Calculated properties

At the r2SCAN level, Sr2HfZrSb4 (P2/m) shows a ΔH$_f$ of -0.96 eV atom⁻¹.

According to PBEsol, rhombohedral CoLiSi$_2$O$_6$ (#146) (remark: doubtful) has a directionally averaged hole effective mass (harmonic mean) of 4.701 m0.

At the DD-r2SCANH level, C10H4F3NO2S (P21/c) (at 4 GPa) shows a calculated E$_{gap}$ of 4.90 eV.

According to r2SCAN, orthorhombic CoLu (#63) has a unit cell dimension a of 3.971 Å, a b of 9.858 Å, a cell parameter along the c axis of 3.768 Å, a volumetric mass density of 10.53 g/cc, an average nearest-neighbor distance ⟨d$_{NN}$⟩ of 2.507 Å and a minimum Co–neighbor distance d$_{min}$ of 2.195 Å.

At the PET-MAD-S 1.6+D3(BJ) (machine-learned potential) level, In2AlGaSe6 (R3m) (+0.75% uniaxial strain along [11-20]) shows an E$_{strained}$ − E$_{unstrained}$ of 0.334 meV/atom and a uniaxial stress σ (positive in tension) of 0.576 GPa.

According to PBEsol, InLu5N6 (C2/m) has a bulk modulus of 183 GPa.

At the r2SCAN+D3(BJ) level, C10H8N6 (P21/c) (+2.25% shear strain between [100] and [010]) shows an electron effective mass m* of 4.59 m0.

According to SevenNet-0 (machine-learned potential), cubic MoCu$_6$O$_8$ (#200) has a bulk modulus of 123 GPa.

In the lab, unstrained Co (Fm-3m) shows a volume of 11.13 Å³/atom (291 K, diffraction). At the EAM (force field) level, cubic cobalt metal (#225) (-1% [001] uniaxial strain) shows an atomic volume of 11.3 Å3/atom.

At the r2SCAN level, orthorhombic palladium disulfide (#58) (under biaxial strain of +3.6% in the (100) plane) shows a density of states within about 0.2 eV of the Fermi energy of 0.550 states/eV per atom and an average in-plane stress (tensile positive) of 4.205 GPa.

According to Stillinger-Weber (force field), rhombohedral Zn$_2$Hg$_2$CdSe$_5$ (#160) (R3m site ordering, fraction of unlike pairs = 12%) has a polycrystalline shear modulus in the Voigt-Reuss-Hill approximation of 24.23 GPa, a Young's modulus (Voigt–Reuss–Hill average) of 63.80 GPa, a c$_{11}$ of 100.8 GPa, a c$_{12}$ of 44.10 GPa, a c$_{13}$ of 36.80 GPa and a c$_{33}$ of 87.44 GPa.

As measured, W2B (I4/mcm) at ambient pressure has a band gap of 0 eV (a metal, no gap). At the HSE06 level, tetragonal tungsten hemiboride (#140) (at a pressure of 3 GPa) shows a calculated E$_{gap}$ of 0.00 eV.